Computed values

We ran PBEsol on rhombohedral BaCa8As6 (R-3) (on the lattice of BaSr8As6) (remark: without LO-TO splitting) and found that its top zone-centre optical mode is 198 cm-1.
We ran PBEsol on rhombohedral ordered Sn0.875Si0.125 (R3m) (+1.5% biaxial strain in the (11-20) plane) (remark: without LO-TO splitting) and found that its top zone-centre optical mode is 304 cm-1.
We ran r2SCAN on MgAl2O4 (Cmcm) (+0.5% uniaxial strain along [001]) (remark: without LO-TO splitting) and found that its top zone-centre optical mode is 799 cm-1. As measured, unstrained MgAl2O4 (cubic spinel, Fd-3m) has a highest zone-centre phonon of 768 cm⁻¹ (single crystal, confocal Raman).
We ran r2SCAN on tetragonal CoPdCu2N (P4/mmm) (-4.5% biaxial strain in the (001) plane, other dimensions held) (remark: without LO-TO splitting) and found that its top zone-centre optical mode is 711 cm-1.
We ran r2SCAN on LaPdSb (F-43m) (on the lattice of ErPdSb) (remark: without LO-TO splitting) and found that its top zone-centre optical mode is 180 cm-1.
When hexagonal cesium dichloroiodate (P63/mmc) is calculated with PBEsol (remark: without LO-TO splitting), the top zone-centre optical mode is 282 cm-1.
We ran HSE06 on tetragonal La2CdAl7 (P4mm) (remark: without LO-TO splitting) and found that its top zone-centre optical mode is 393 cm-1.
When orthorhombic In3BAs3Sb (Pmm2) is calculated with PET-MAD-S 1.6 (machine-learned potential) (remark: without LO-TO splitting), the top zone-centre optical mode is 545 cm-1.
We ran PBEsol on cubic V3Fe (Pm-3n) (remark: without LO-TO splitting) and found that its top zone-centre optical mode is 368 cm-1.
When Fr2CdH4 (I4/mmm) (+3.6% shear strain between [001] and [110]) is calculated with HISS (remark: without LO-TO splitting), the top zone-centre optical mode is 1115 cm-1.
We ran r2SCAN on Li5PS (P4/mmm) (+1.6% uniaxial strain along [001], other dimensions held) (remark: without LO-TO splitting) and found that its top zone-centre optical mode is 479 cm-1.
When V2Co (I4/mcm) (on the lattice of Ta2Co) is calculated with HSE03 (remark: without LO-TO splitting), the top zone-centre optical mode is 252 cm-1.
We ran MACE-MPA-0 (machine-learned potential) on orthorhombic BiAuOSe (Cmme) (on the lattice of YAuOSe) (remark: without LO-TO splitting) and found that its top zone-centre optical mode is 410 cm-1.
When AgCuS (P63/mmc) is calculated with vdW-DF-cx (remark: doubtful: it relaxed to a cell whose proportions differ from the given one's by over 8%; without LO-TO splitting), the top zone-centre optical mode is 242 cm-1.
When trigonal Sr2Ni3 (P-3m1) is calculated with r2SCAN (remark: without LO-TO splitting), the top zone-centre optical mode is 264 cm-1.
When trigonal B2Al4N5As (P3m1) is calculated with PET-OMAD-S (machine-learned potential) (remark: without LO-TO splitting), the top zone-centre optical mode is 1091 cm-1.
We ran r2SCAN on orthorhombic FrCs3Br4 (Cmmm) (remark: without LO-TO splitting) and found that its top zone-centre optical mode is 84 cm-1.
We ran r2SCAN on trigonal AlB3P2As2 (P3m1) (remark: without LO-TO splitting) and found that its top zone-centre optical mode is 744 cm-1.
When Mn2Fe2Ni (I4mm) (+1% uniaxial strain along [001], other dimensions held) is calculated with PBEsol (remark: doubtful; without LO-TO splitting), the top zone-centre optical mode is 306 cm-1.
We ran r2SCAN+D3(BJ) on monoclinic CsH2N (Cm) (+2% biaxial strain in the (100) plane) (remark: without LO-TO splitting) and found that its top zone-centre optical mode is 3433 cm-1.
When trigonal ordered In0.75Al0.25As0.5Sb0.5 (P3m1) is calculated with LDA (remark: without LO-TO splitting), the top zone-centre optical mode is 334 cm-1.
When tetragonal AuSn2In (I4/mmm) is calculated with PBEsol (remark: without LO-TO splitting), the top zone-centre optical mode is 130 cm-1.
We ran r2SCAN on tetragonal BeCu2I4 (I-42m) (remark: without LO-TO splitting) and found that its top zone-centre optical mode is 414 cm-1.
We ran MACE-MPA-0 (machine-learned potential) on ZrVNbN3 (P3m1) (remark: without LO-TO splitting) and found that its top zone-centre optical mode is 493 cm-1.
When tetragonal SrTiNiAs2 (I-4m2) is calculated with PBEsol (remark: without LO-TO splitting), the top zone-centre optical mode is 321 cm-1.
We ran HSE06 on tetragonal cuprous tetrachloroaluminate (I-4) (remark: without LO-TO splitting) and found that its top zone-centre optical mode is 478 cm-1.
When tetragonal ordered K0.25Rb0.75SrBi (I4mm) is calculated with SevenNet-0+D3(BJ) (machine-learned potential) (remark: doubtful: it relaxed to a cell whose proportions differ from the given one's by over 8%; without LO-TO splitting), the top zone-centre optical mode is 113 cm-1.
We ran r2SCAN on rhombohedral Ta2PtAg3 (R-3m) (remark: without LO-TO splitting) and found that its top zone-centre optical mode is 333 cm-1.
We ran MACE-MPA-0 (machine-learned potential) on tetragonal YAg2GaS4 (I-4) (remark: without LO-TO splitting) and found that its top zone-centre optical mode is 316 cm-1.
We ran PET-OMat-S (machine-learned potential) on orthorhombic SrCaPdGa (Amm2) (remark: without LO-TO splitting) and found that its top zone-centre optical mode is 183 cm-1.
When tetragonal NiCo2In3 (P4/mmm) is calculated with HSE06 (remark: doubtful; without LO-TO splitting), the top zone-centre optical mode is 174 cm-1.
When tetragonal Hf2RhAu3 (P4mm) is calculated with PBEsol (remark: without LO-TO splitting), the top zone-centre optical mode is 170 cm-1.